monoclinic La₈AuZn₂ in C2/m, no. 12, (100)-oriented surface, slab thickness = 9.0 Å; DFT (r2SCAN); D(E) averaged from about 0.2 eV below to about 0.2 eV above EF: 1.065 states/eV per atom
CrRu3 in Imm2, (100) surface, 5.3 Å film; hybrid DFT (HSE06); vacuum work function: 4.61 eV
Hf2Zr3CrN6 in P-3m1; PBEsol+DMFT; highest long-lived on-site d-electron moment in the paramagnetic (PM) phase: 1.905 Bohr magnetons; largest instantaneous d-electron local moment: 2.425 Bohr magnetons
trigonal U₂PN₂ in P-3m1, no. 164; PBEsol+SOC; D(E) averaged from about 0.2 eV below to about 0.2 eV above EF: 2.199 states/eV per atom; largest single-site spin moment (m_max): 0.393 Bohr magnetons; maximum absolute site-resolved orbital moment m_orb: 0.590 Bohr magnetons [expt.: ordered moment 1.7 μB (for U, 4 K, neutron diffraction)]
Ge3SiO8 in P2/m; DFT (PBEsol); ΔEf: -1.99 eV per atom
tetragonal LaRh₄In₆ in I-42m, no. 121; PET-MAD-S 1.6 (machine-learned potential); wavenumber of the lowest-lying optical phonon at the Brillouin zone centre (negative if imaginary): 38.86 1/cm
B19 TiAu martensite, (100)-oriented surface, slab thickness = 4.6 Å; DFT (r2SCAN); surface energy per unit area: 1.59 J/m²
La₂Zr₂O₇ pyrochlore; DFT (PBEsol); calculated largest eigenvalue gap in the neighborhood of the Fermi level: 3.888 eV; calculated highest occupied to lowest unoccupied eigenvalue gap: 3.888 eV
NiTa2O6 in P42/mnm; r2SCAN0; calculated largest eigenvalue gap in the neighborhood of the Fermi level: 5.618 eV; calculated highest occupied to lowest unoccupied eigenvalue gap: 5.618 eV; largest single-site spin moment (m_max): 1.792 Bohr magnetons [expt.: ordered moment 1.6 μB (for Ni, 1.5 K, neutron powder diffraction)]
rhombohedral InAlTe₂ in R3m, no. 160; DFT (PBEsol); wavenumber of the lowest-lying optical phonon at the Brillouin zone centre (negative if imaginary): 62.85 1/cm
tetragonal CsZn₄As₃ in P4/mmm, no. 123, Rb_Cs defect, 1-in-4 replacement; DFT (r2SCAN); energy of substitution: 0.13 eV
rhombohedral Cs₄BeP₂ in R-3m, no. 166, (10-10)-oriented surface, slab thickness = 5.2 Å; hybrid DFT (HSE06); calculated band gap: 0.34 eV
trigonal In₂SnSiO₆ in P31m, no. 157; BLYP; cell volume per atom: 16.8 Å³/atom
monoclinic Zn₂SiF₈ in C2/m, no. 12; mBEEF (remark: doubtful: it includes the strain energy of another functional's geometry); ΔEf: -2.83 eV per atom
CaFePN in P4/nmm, Zr substituting for Ca, 1 in 8; optB88-vdW (remark: doubtful: it includes the strain energy of another functional's geometry); energy of substitution: 0.26 eV
tetragonal ZrTiCu₂Si₄ in P4mm, no. 99; hybrid DFT (HSE06); D(E) averaged from about 0.4 eV below to about 0.4 eV above EF: 0.328 states/eV per atom